DFT results

At the CHGNet 0.3.0+D3(BJ) (machine-learned potential) level, GeO2 in Pa-3 (at 12 GPa) (remark: without LO-TO splitting) shows a highest optical phonon frequency at Γ of 715 cm^-1. Experiment gives GeO2 (rutile, P42/mnm) at ambient pressure a highest zone-centre phonon of 870 cm⁻¹ (single crystal, B2g, Raman).
At the r2SCAN level, TaNbC2 in P4/mmm (-0.75% uniaxial strain along [110]) (remark: without LO-TO splitting) shows a highest optical phonon frequency at Γ of 597 cm^-1.
At the PET-MAD-S 1.6 (machine-learned potential) level, LaLiOS in P4/nmm, #129 (remark: without LO-TO splitting) shows a highest optical phonon frequency at Γ of 513 cm^-1.
At the BLYP level, zinc-blende ZnS in F-43m (remark: without LO-TO splitting) shows a highest optical phonon frequency at Γ of 239 cm^-1. Experiment gives it a highest zone-centre phonon of 278 cm⁻¹ (at 16 K, by Raman scattering).